We ran HSE06 on HgSe [Pmn21, no. 31] and found that its volume is 28 Å³/atom. Experimentally, HgSe (F-43m) has a volume of 28.07 Å³/atom (diffraction).